According to LAK, palladium silicide (Pd₂Si) in #189 has a computed electronic band gap of 0.00 eV. Measurements on it find a band gap of 0 eV (a metal, no gap).
At the PBEsol+D3 level, In5N2As2Sb in R3m (-1% uniaxial strain along [0001]) shows a computed electronic band gap of 0.00 eV.
At the r2SCANh level, BaSeP₂O₈ in #12 shows a computed electronic band gap of 4.26 eV.
At the SOGGA level, V₆WPd in #65 shows a computed electronic band gap of 0.00 eV.
According to DFT (LDA), WSn₃Se₈ in #10 has a computed electronic band gap of 0.00 eV.
According to vdW-DF2, iron monosilicide (FeSi) in #14 (uniaxial strain ∥ [100]: +1.6%) has a computed electronic band gap of 0.00 eV. Measurements on unstrained FeSi (B20 cubic chiral, P213) find a band gap of 0.06 eV (single crystal, electrical resistivity).
At the TM level, Cu2Sb-type manganese aluminum germanide (-2.25% (001) biaxial strain) shows a computed electronic band gap of 0.00 eV. In the lab, unstrained MnAlGe (P4/nmm) shows a band gap of 0 eV (metallic, no gap).
At the evGW@r2SCAN level, Sr₂FeAsO₆ in #87 (AFM, alternating (101) planes) shows a computed electronic band gap of 4.70 eV.
According to DFT-HSE06, Cu3AsSe4 in I-42m (+5.4% shear strain between [100] and [001]) has a computed electronic band gap of 0.00 eV. In the lab, unstrained Cu3AsSe4 (I-42m) shows a band gap of 0.88 eV (298 K).
At the B1WC level, strontium trisulfide (SrS₃) in #113 shows a computed electronic band gap of 2.56 eV.
At the sX-LDA level, Sr2CuO2I in R-3m (-2.4% biaxial strain in the (0001) plane) shows a computed electronic band gap of 3.49 eV.
At the DFT-HSE06 level, MgZn₆Se₅Te₂ in #160 shows a computed electronic band gap of 1.27 eV.
At the r2SCAN+D3(BJ) level, selenium (Se) in #15 (remark: doubtful: the cell may not be fully relaxed) shows a computed electronic band gap of 1.11 eV. As measured, Se (P3121) has a band gap of 1.8 eV (298 K).
According to HSEsol, skippenite (Bi2Se2Te) in R-3m (+2.4% uniaxial strain along [0001]) has a computed electronic band gap of 1.39 eV. As measured, unstrained Bi2Se2Te (alloy, R-3m) has a band gap of 0.25 eV (ARPES at 10-80 K).
At the DFT-PBEsol level, FeCo₃Pt in #11 shows a computed electronic band gap of 0.00 eV.
At the DFT-r2SCAN level, Ti6CrAl5 in P2/m shows a computed electronic band gap of 0.00 eV.